C4H16Cd2O15S (C2/c): theory against experiment

Volume. Measurements give 10.06 Å³/atom (295 K, diffraction). Calculations give 9.34 Å³/atom with r²SCAN+rVV10.